Calculated properties

Task: estimate the r2SCAN meta-GGA result for a (101) slab of tetragonal CuAl6 [I4/mmm] (8.4 Å film).
Answer: surface energy 1.19 J/m²

Q: What does r2SCAN meta-GGA give for a Zn substitutional on Fe in tetragonal MnFeCo2 [P4/mmm] (1 in 8)?
A: The density of states within about 0.4 eV of the Fermi level is 0.578 states/eV per atom, the spin polarisation near the Fermi level is 1.79 %, the net spin moment of the cell is 69.27 μB and the largest spin moment on one atom is 3.179 μB.

Q: What does DFT-LDA give for monoclinic Cd2P3I [C2/c]?
A: The calculated widest gap near the Fermi level is 0.956 eV and the calculated gap between filled and empty levels is 0.956 eV.
Experimentally, it has a band gap of 1.74 eV (powder).

Task: estimate the AM05 result for Ca3Au4Zn2In2 [P-3m1].
Answer: density of states within about 0.4 eV of the Fermi level 0.473 states/eV per atom

Q: What does DD-r²SCANH give for tetragonal Rb2CaCl2I2 [I4/mmm]?
A: The calculated widest gap near the Fermi level is 6.864 eV and the calculated gap between filled and empty levels is 6.864 eV.

Q: What does HSE06 hybrid DFT give for a (110) slab of orthorhombic ordered In0.5Ga0.5P [Pmc21] (10.3 Å film)?
A: The electron affinity is 3.53 eV.

Q: What does DFT (PBEsol) give for tetragonal CoNi2Cu [P4/mmm]?
A: The longitudinal speed of sound in a polycrystal is 6.100 km/s, the transverse speed of sound in a polycrystal is 3.281 km/s and the elastic Debye temperature is 496.5 K.

Q: What does r2SCAN meta-GGA give for NaCl-type YSb?
A: The bulk modulus is 64 GPa.
As measured, it has a bulk modulus of 66 GPa (NaCl type).

Task: estimate the DFT (PBEsol) result for the neutral Pd self-interstitial in trigonal La2Pd3NiGa2 [P3m1] (32-atom cell, from the pure elements) (remark: doubtful: a label or description may not fit the structure that was computed).
Answer: defect formation energy -0.45 eV

Task: estimate the HSE03 result for the (100) surface of Ag2CuPS4 [I-4] (5.5 Å film).
Answer: ionization potential 6.04 eV

Task: estimate the HSE06+D3(BJ) result for a neutral vacant Te site (6-fold site) in monoclinic Bi2Sb2Se3Te3 [C2/m] (30-atom cell).
Answer: calculated gap between filled and empty levels 0.116 eV

Task: estimate the DFT-LDA result for an I substitutional on Te (next to 3 Ge and 3 Sb) in monoclinic GeSb2Se2Te2 [Cm] (1 in 12).
Answer: calculated gap between filled and empty levels 0.000 eV

Task: estimate the PET-OMat-S (machine-learned potential) result for rhombohedral PtNi6 [R-3m].
Answer: shear modulus (Hill average) 93.60 GPa, Young's modulus (Hill average) 244.3 GPa, elastic constant C11 361.6 GPa, elastic constant C12 152.5 GPa, elastic constant C13 121.3 GPa and elastic constant C33 365.3 GPa

Task: estimate the DFT (PBEsol) result for Ga substituting for Al in Fe3Ni4Al [C2/m] (1 in 4).
Answer: density of states within about 0.4 eV of the Fermi level 0.834 states/eV per atom, spin polarisation near the Fermi level -42.85 %, net spin moment of the cell 35.93 μB and largest spin moment on one atom 2.511 μB

Task: estimate the RPA@r²SCAN result for orthorhombic TiCuAg3Al [Amm2].
Answer: energy of formation -0.04 eV per atom

Q: What does HSE06 hybrid DFT give for orthorhombic ordered Hf0.7Zr0.3 [Immm]?
A: The calculated band gap is 0.00 eV.